Task: estimate the SevenNet-0 (machine-learned potential) result for MgCN2 (space group R-3m) (+1.5% biaxial strain in the (0001) plane).
Answer: ΔE vs. the undeformed cell 1.985 meV/atom and half-trace of the in-plane stress tensor (compression negative) 1.864 GPa

Q: What does DFT-PBEsol give for BeS2 (space group Pa-3)?
A: The static dielectric constant is 19.0.

Task: estimate the N12 result for AgZn3 (space group I4/mmm).
Answer: electronic density of states near the Fermi level (within about 0.2 eV) 0.307 states/eV per atom

Q: What does DFT-r2SCAN give for AlBiInSb (space group Pmm2) ((010)-plane biaxial strain: -2.4%, cell clamped out of plane) (remark: without LO-TO splitting)?
A: The highest Γ-point phonon frequency is 311 cm-1.

Task: estimate the PET-OMAD-S (machine-learned potential) result for Al2TeSe4 (space group I4/m).
Answer: min. optical phonon freq. at Γ (imag. as negative) 92.28 cm-1

Task: estimate the r2SCAN+SOC result for platinum (space group Fm-3m) (+0.5% biaxial strain parallel to (110)).
Answer: volume 15.4 Å³ per atom
Experimentally, unstrained Pt (Fm-3m) has a volume of 15.09 Å³/atom (diffraction).

Q: What does MACE-MPA-0 (machine-learned potential) give for NiAgCu2 (space group I-4m2)?
A: The C44 is 66.86 GPa, the isotropic Poisson ratio (VRH) is 0.351, the longitudinal wave velocity of the polycrystalline aggregate is 4.532 km s⁻¹, the polycrystalline transverse sound velocity is 2.172 km s⁻¹ and the Debye temperature Θ_D from the average sound velocity is 307.5 K.

Q: What does PET-OMAD-S (machine-learned potential) give for Al4CuTi (space group P3m1) (remark: without LO-TO splitting)?
A: The highest Γ-point phonon frequency is 316 cm-1.